First-principles data

compound & space group & system & expt. & method & mean atomic volume [A^3/atom] \\
\hline
hcp Cu & - & - & Cu (Fm-3m): volume = 11.81 Å³/atom (diffraction) & PBE & 11.9 \\
Mg$_3$Zn$_2$O$_5$ & C2/m & uniaxial strain ε = +3% along [001] & - & rigid-ion Morse (force field) & 9.5 \\
Na$_2$TaNbO$_6$ & R3 & - & - & SevenNet-l3i5 (machine-learned potential) & 12.4 \\
TiSnSi2O8 & P3 & P3 order with 25% unlike pairs & - & rigid-ion Morse (force field) & 19.5 \\
HfWO$_5$ & Pm & +3% (100) biaxial strain & - & CHGNet 0.3.0 (machine-learned potential) & 14.8 \\
Ga$_3$B$_3$N$_5$As & P3m1 & under an applied pressure of 2 GPa & - & r²SCAN+rVV10 & 9.9 \\
Mo$_4$N$_3$ & I4/mmm & - & - & MACE-MPA-0 (machine-learned potential) & 11.2 \\
AuAg$_2$Cu$_2$In$_7$ & P2 & -1% (001) biaxial strain & - & MACE-MPA-0 (machine-learned potential) & 21.0 \\